DFT results

Q: What does HSE06 give for ω-Mo (remark: without LO-TO splitting)?
A: The highest phonon wavenumber at q = 0 (without LO–TO splitting) is 182 cm-1.

Task: estimate the PBEsol result for W8Al3C in P422, tetragonal (remark: without LO-TO splitting).
Answer: highest phonon wavenumber at q = 0 (without LO–TO splitting) 577 cm-1

Q: What does HSE06+D3(BJ) give for cinnabar (HgS) in P3221?
A: The computed Eg is 2.27 eV.
When HgS (P3221) is measured, the band gap is 2.0 eV (hexagonal, 300 K).

Task: estimate the r²SCAN result for Ba2YAgO4 in P4/mmm, tetragonal.
Answer: electron effective mass 1.21 mₑ

Q: What does HSE06 give for Mo2InC in P-6m2, hexagonal?
A: The average volume per atom is 14.2 Å³/atom.

Q: What does rMGGAC give for Li3VO4 in C2/m, monoclinic?
A: The computed Eg is 1.44 eV.
In experiments on Li3VO4 (Pmn21), the optical gap is 3.87 eV (single crystal, UV-visible transmission edge).

Task: estimate the PET-OMAD-S (machine-learned potential) result for rock salt LiH.
Answer: average volume per atom 7.8 Å³/atom
Experimentally, LiH (Fm-3m) has a volume of 8.16 Å³/atom (diffraction).

Q: What does r²SCAN give for In3Al2PSb4 in R3m (+1% biaxial strain in the (0001) plane)?
A: The strain energy per atom is 2.086 meV atom⁻¹ and the average in-plane stress (σxx + σyy)/2 (tensile > 0) is 1.065 GPa.